Simulation summary

antiperovskite MgCNi3; MACE-MPA-0 (machine-learned potential); incompressibility 167 GPa; vs experiment: bulk modulus = 156.9 GPa (powder, synchrotron XRD in a diamond anvil cell to 32 GPa)
rhombohedral WReS2Se2 [R3m]; MACE-MPA-0 (machine-learned potential) (remark: doubtful: it includes the strain energy of another functional's geometry); ΔH_f -0.41 eV/atom